{"formula": "Cd-Al compound Cd2Al", "sg": "P-62m", "xc": "GGA-PBEsol", "Voigt–Reuss–Hill shear modulus [GPa]": 4.19, "Young's modulus (Voigt–Reuss–Hill average) [GPa]": 12.28, "elastic stiffness coefficient c11 [GPa]": 57.90, "elastic stiffness coefficient c12 [GPa]": 54.48, "elastic stiffness coefficient c13 [GPa]": 55.44, "elastic stiffness coefficient c33 [GPa]": 98.58}
{"formula": "Hf-Pd-Ag compound Hf2Pd3Ag", "sg": "P4mm", "xc": "HSE", "enthalpy of formation [eV atom⁻¹]": -0.79}
{"formula": "tantalum sulfide (TaS2)", "sg": "P-3m1", "case": "on the lattice of TaSe2", "xc": "vdW-DF-cx", "remark": "without LO-TO splitting", "highest optical phonon frequency at Γ [cm-1]": 351, "experiment": "unstrained TaS2 (2H, P63/mmc): highest zone-centre phonon = 400 cm⁻¹ (Raman spectroscopy)"}
{"formula": "Ca-Sc-Au compound CaSc2Au3", "sg": "P4/mmm", "xc": "r²SCAN", "crystal density [g/cm3]": 9.661, "avg. NN distance rNN [Å]": 2.922, "cell parameter a [Å]": 3.438, "unit cell dimension c [Å]": 10.48, "avg. 1NN shell distance (Au site) [Å]": 3.148}
{"formula": "TaZr2", "sg": "I4/mmm", "xc": "GGA-PBEsol", "remark": "doubtful", "average electron speed at the Fermi level [10⁵ m/s]": 2.774}
{"formula": "Al4 As1 Sb3", "sg": "Amm2", "xc": "MS-PBEl", "enthalpy of formation [eV atom⁻¹]": -0.26}
{"formula": "Ca-Pt-In compound CaPtIn2", "sg": "Cmcm", "xc": "GGA-PBEsol", "enthalpy of formation [eV atom⁻¹]": -0.72}
{"formula": "potassium lithium niobium oxide (K2LiNbO4)", "sg": "I-4", "xc": "GGA-PBEsol", "Voigt–Reuss–Hill shear modulus [GPa]": 13.30, "Young's modulus (Voigt–Reuss–Hill average) [GPa]": 35.73, "elastic stiffness coefficient c11 [GPa]": 81.76, "elastic stiffness coefficient c12 [GPa]": 29.14, "elastic stiffness coefficient c13 [GPa]": 33.97}
{"formula": "hafnium tin sulfide (HfSn2S6)", "sg": "R-3", "xc": "PET-OMat-S+D3(BJ) (machine-learned potential)", "remark": "without LO-TO splitting", "highest optical phonon frequency at Γ [cm-1]": 326}
{"formula": "Co-Ni compound Co3Ni", "sg": "Pm-3m", "case": "at 6 GPa", "xc": "HISS", "net spin moment [μB/atom]": 1.58}
{"formula": "Pd-Cu-In compound PdCuIn4", "sg": "I422", "xc": "SCAN+rVV10", "cell volume per atom [Å^3/atom]": 19.4}
{"formula": "AgNi2VS4", "sg": "P-42m", "xc": "LDA", "density of states N(E) averaged over approximately EF ± 0.2 eV [states/eV per atom]": 0.788, "spin polarisation in the vicinity of the Fermi level [%]": -54.01, "highest spin moment of any atom [Bohr magnetons]": 0.540}
{"formula": "IrAl7", "sg": "Cmmm", "xc": "HSE", "enthalpy of formation [eV atom⁻¹]": -0.27}
{"formula": "Hg4SSe2Te", "sg": "P3m1", "xc": "r²SCAN", "enthalpy of formation [eV atom⁻¹]": -0.21}
{"formula": "lithium scandium iodide (LiScI4)", "sg": "P2/m", "xc": "rVV10", "enthalpy of formation [eV atom⁻¹]": -1.58}
{"formula": "SrMn2P2", "sg": "P-3m1", "case": "on the lattice of CaMn2P2", "xc": "GGA-PBEsol", "remark": "without LO-TO splitting", "highest optical phonon frequency at Γ [cm-1]": 438}
{"formula": "L12 TiRh3", "case": "+3% uniaxial strain along [111]", "xc": "LDA (VWN)", "computed band gap Eg [eV]": 0.00, "experiment": "unstrained TiRh3 (Pm-3m): band gap = 0 eV (a metal, no gap)"}
{"formula": "Cs4Cd2SnSi", "sg": "Amm2", "case": "on the lattice of Cs4Zn2SnSi", "xc": "GGA-PBEsol", "lowest zone-centre optic mode frequency (negative when imaginary) [cm-1]": 35.74}
{"formula": "yttrium scandium indium nitride (YSc2InN4)", "sg": "P4mm", "case": "+2.25% biaxial strain in the (001) plane", "xc": "LDA", "computed band gap Eg [eV]": 0.34}
{"formula": "As4 Ga3 In4 N3", "sg": "R3m", "xc": "r²SCAN", "enthalpy of formation [eV atom⁻¹]": -0.09}
{"formula": "SrTiPt", "sg": "P4/nmm", "xc": "HSE12s", "density of states N(E) averaged over approximately EF ± 0.2 eV [states/eV per atom]": 0.824}
{"formula": "stannite-type Cu2HgSnS4", "xc": "r²SCAN", "cell parameter a [Å]": 5.588, "unit cell dimension c [Å]": 10.93, "crystal density [g/cm3]": 5.593, "avg. NN distance rNN [Å]": 2.357, "shortest Cu–neighbor distance in the first coordination shell [Å]": 2.307, "longest center-to-vertex distance in the Cu coordination polyhedron [Å]": 2.307, "experiment": "a = 5.566 Å (tetragonal), density = 5.56 g/cm³ (tetragonal)"}
{"formula": "magnesium mercury telluride (MgHg3Te4)", "sg": "I-42m", "xc": "LAK", "computed direct gap Eg,dir [eV]": 0.399}
{"formula": "La-Hg-Al compound LaHg3Al", "sg": "I4mm", "case": "+1% biaxial strain in the (001) plane", "xc": "r²SCAN", "lowest zone-centre optic mode frequency (negative when imaginary) [cm-1]": 30.34}
{"formula": "O4 Si1 Sn1", "sg": "Cmmm", "case": "at 5 GPa", "xc": "evGW@r2SCAN", "computed direct gap Eg,dir [eV]": 5.690}
{"formula": "zirconium vanadium germanide (ZrVGe)", "sg": "I4/mmm", "xc": "HSE", "cell volume per atom [Å^3/atom]": 16.7}
{"formula": "O1 S1 Sb2 Se1", "sg": "C2/m", "xc": "r2SCAN+D3(BJ)", "average distance between Se and its 3 nearest neighbours [Å]": 2.759}
{"formula": "Al3 As3 In1 P1", "sg": "Pmm2", "case": "-1% uniaxial strain along [010]", "xc": "PET-MAD-S 1.6 (machine-learned potential)", "strain energy Es [meV/atom]": 0.726, "applied uniaxial stress (σ > 0 for tension) [GPa]": -1.002}
{"formula": "S1 Te1 Zn2", "sg": "R3m", "xc": "Stillinger-Weber (force field)", "cell volume per atom [Å^3/atom]": 24.1}
{"formula": "Ge5 Si1 Sn2", "sg": "P3m1", "case": "+3% uniaxial strain along [0001]", "xc": "optPBE-vdW", "computed band gap Eg [eV]": 0.00}
{"formula": "TaTi3CN3", "sg": "P4mm", "xc": "HSE", "density of states N(E) averaged over approximately EF ± 0.2 eV [states/eV per atom]": 0.329}
{"formula": "sodium gold cadmium sulfide (NaAuCdS2)", "sg": "P3m1", "xc": "PBE0-1/3", "computed band gap Eg [eV]": 1.12}